KScC2O6 in R-3; WC; conduction-band effective mass 1.22 mₑ
alpha-O, started as C2/m; rVV10; incompressibility 5 GPa [measured: bulk modulus = 3.6 GPa (at 8 K, from the isothermal compressibility)]
Ge6Si5C3 in Cm, -2% uniaxial strain along [001]; GFN1-xTB (tight binding); near-Fermi-level density of states (DOS, window half-width ≈ 0.4 eV) 0.072 states/eV per atom
PdCuSn in P4/nmm; SOGGA; theoretical bandgap energy 0.0 eV
CoNiSi2 in Pmn21; r²SCAN; near-Fermi-level density of states (DOS, window half-width ≈ 0.4 eV) 0.383 states/eV per atom
Hf3Ta3GeSi2 in P-62m; DFT-LDA; near-Fermi-level density of states (DOS, window half-width ≈ 0.2 eV) 0.897 states/eV per atom
Na2LiNiH6 in Fm-3m; PET-OMat-S (machine-learned potential) (remark: without LO-TO splitting); ω_max(Γ) 1662 cm⁻¹
LiBa4Nb3O12 in Im-3m; evGW@r²SCAN; theoretical lowest direct band-gap energy E_dir 4.817 eV; median energy of optical transitions 10.32 eV